| formula | symmetry | case | method | remark | result | experiment |
|---|---|---|---|---|---|---|
| Ge3SeTe2 | P3m1 | (11-20) surface, 10.2 Å film | LAK | - | electron affinity 4.0 eV | - |
| orthorhombic WB | - | - | r²SCAN | - | volume per atom 10 Å³/atom | WB (I41/amd): volume = 10.27 Å³/atom (diffraction) |
| Ba1 Mg2 Pt1 Si1 | I4mm | neutral missing Mg atom, 25-atom supercell, referenced to the pure elements | mBEEF | doubtful: it includes the strain energy of another functional's geometry | energy of formation 2.0 eV | - |
| Cd4 S3 Te3 Zn2 | P1 | neutral missing Cd atom (site 3 of 4), 24-atom supercell, referenced to the pure elements | PET-OMAD-S (machine-learned potential) | - | energy of formation 2.6 eV | - |
| HfTa4Nb5 | P4/mmm | (101) surface, 12.9 Å film | v2-sregTM | - | D(E) averaged from about 0.2 eV below to about 0.2 eV above E_F 1.201 states/eV per atom | - |
| wolframite-type InVO4 | P2/c | (001) surface plane, slab thickness = 7.4 Å | r²SCAN | - | calculated band-gap energy 1.9 eV | - |
| Ag2 Au1 Ca4 | R-3m | Cd replacing Ag, site fraction 1/8 | GGA-PBEsol | - | ΔE_sub 0.0 eV | - |
| Al3 Co1 Ru2 | P-3m1 | - | SOGGA | doubtful: it includes the strain energy of another functional's geometry | formation energy -0.6 eV/atom | - |
| Mo2 N3 Ti2 | I4/mmm | - | GGA-PBEsol | - | calculated band-gap energy 0.0 eV | - |
| L12 Pt3Ag | - | Zr replacing Ag, site fraction 1/8 | r²SCAN+SOC | - | D(E) averaged from about 0.4 eV below to about 0.4 eV above E_F 0.835 states/eV per atom | - |
| Pd8 Se1 Zn2 | P4/mmm | P replacing Se, site fraction 1/4 | r²SCAN+SOC | doubtful: it includes the strain energy of another functional's geometry | ΔE_sub -1.0 eV | - |
| Al5 Ba1 Zn2 | Immm | (100) surface plane, slab thickness = 6.3 Å | r²SCAN | - | work function 3.8 eV | - |
| MoW2O8 | Amm2 | V substituting for W (7-fold site), 1 in 6 | r²SCAN | - | ΔE_sub -0.7 eV | - |
| FeGe2 | I4/mcm | Zr substituting for Fe, 1 in 8 | r²SCAN | doubtful | total magnetization of the cell 11.01 μB | - |
| Nb2CrB2 | P4/mbm | - | OFR2 | - | formation energy -0.7 eV/atom | - |
| Cu4 P2 Sc1 | - | (11-20) film, thickness t ≈ 8 Å (ordered-cell indices), Au substitution at the outermost Cu sites | GGA-PBEsol | - | D(E) averaged from about 0.2 eV below to about 0.2 eV above E_F 0.263 states/eV per atom | - |
| MgCdZn2O4 | Cmmm | F substituting for O (next to 2 Cd, 2 Mg and 2 Zn), 1 in 16 | r²SCAN+D4 | - | ΔE_sub 0.2 eV | - |
| Cl3 Hg1 Tl1 | Pnma | (010) surface plane, slab thickness = 4.3 Å | GGA-PBEsol | - | average nearest-neighbour interatomic distance 2.575 Å; film thickness measured between the outermost atomic centers 3.157 Å; shortest interatomic distance 2.432 Å | - |
| Ge1 O5 Sr3 | P-43m | Bi replacing Ge, site fraction 1/4 | mBJ | - | calculated largest energy gap near the Fermi level 2.534 eV; calculated highest occupied to lowest unoccupied eigenvalue gap 1.356 eV | - |
| In5 Mg4 Zn1 | P-1 | (001) surface plane, slab thickness = 13.5 Å | r²SCAN+D3(BJ)-ATM | - | work function 3.9 eV | - |
| ZnSe | P42/mnm | (001) surface, 12.0 Å film | HSE06 | - | electron affinity 3.4 eV | ZnSe (F-43m): electron affinity = 3.9 eV |
| Se2 Te1 | - | Bi replacing Te in a sheet, site fraction 1/12 | WC | doubtful: the cells may differ in a second way, such as a distortion that only some of them made, so their differences needn't come from the stated change | electron affinity 4.5 eV | - |
| La1 Rh4 Sb3 Sr2 | C222 | - | HISS | - | D(E) averaged from about 0.4 eV below to about 0.4 eV above E_F 0.442 states/eV per atom | - |
| Ga2 O4 Zn1 | Imma | Al replacing Zn, site fraction 1/4 | r²SCAN | - | a-axis lattice constant 5.880 Å; b 5.904 Å; c-axis lattice parameter 8.297 Å; mean distance between the dopant and its 6 nearest neighbours 1.930 Å; relative variation of the volume per atom 0.305 % | - |